[DD-RSH-CAM] alpha-quartz germanium dioxide [P3121, no. 152]: calculated band gap = 8.06 eV; vs lab value: band gap 6.6 eV (hexagonal, quartz type)
[r2SCAN meta-GGA] RbAgTe [P63/mmc, no. 194]: calculated band gap = 0.89 eV
[HSE06 hybrid DFT] Co3Ni [Pm-3m, no. 221]: calculated band gap = 0.00 eV
[DFT-LDA] BaWAs3 [C2/m, no. 12], under 1.5 GPa pressure: calculated band gap = 0.00 eV
[vdW-DF2] IrNi [Pm-3m, no. 221], same cell size and shape as IrAl: calculated band gap = 0.00 eV
[vdW-DF3-opt2] Hg3S2Se [Immm, no. 71]: calculated band gap = 0.00 eV
[DFT-LDA] Ru4GeSi3 [R3, no. 146], under 4 GPa pressure: calculated band gap = 0.17 eV
[DFT-LDA] Pt7Ni2 [P-31m, no. 162]: calculated band gap = 0.00 eV
[TASK] Ga2Se2S [Cm, no. 8], -1.5% isotropic strain within the (100) plane: calculated band gap = 2.02 eV
[r2SCAN+SOC] Sn2PbSi [I-42d, no. 122], -1% [110] uniaxial strain: calculated band gap = 0.00 eV
[BEEF-vdW] HfZrGe2O8 [I-4, no. 82]: calculated band gap = 3.95 eV
[r2SCAN+rVV10+SOC] CaHgAs [P-1, no. 2]: calculated band gap = 0.27 eV
[HSE06 hybrid DFT] tetragonal lanthanum vanadate [I41/amd, no. 141]: calculated band gap = 4.55 eV; vs lab value: LaVO4 (monoclinic monazite, P21/c): band gap 3.4 eV (powder, 300 K, diffuse reflectance)
[PBEsol+D3(BJ)] MgCdZn2O4 [I-42m, no. 121]: calculated band gap = 0.81 eV
[r2SCAN meta-GGA] Y4InAl2N7 [R3m], on the lattice of Sc4InAl2N7: calculated band gap = 0.87 eV
[DFT-LDA] Au2In [Fd-3m]: calculated band gap = 0.00 eV
[PBEsol+DMFT] WRuAl2 [Ama2, no. 40]: calculated band gap = 0.00 eV
[GGA-PBEsol] Al3GaP2As2 [Amm2, no. 38]: calculated band gap = 1.13 eV
[DFT-LDA] TiVMo2O6 [R3, no. 146], +2.4% isotropic strain within the (0001) plane (remark: doubtful): calculated band gap = 0.00 eV
[HSE06 hybrid DFT] Co2N (dicobalt nitride) [Pnnm, no. 58]: calculated band gap = 0.00 eV
[r2SCAN0] AlBP2 [P-4m2], -1.5% uniaxial strain along [110], other dimensions held: calculated band gap = 2.02 eV
[DD-r2SCANH] Ca2GeTe3 [P-3m1, no. 164]: calculated band gap = 2.27 eV
[HSE06 hybrid DFT] Hg3MgSe4 [R3m, no. 160]: calculated band gap = 0.38 eV
[HSE06 hybrid DFT] NbCoSi [F-43m], +4.5% uniaxial strain along [111], other dimensions held: calculated band gap = 1.53 eV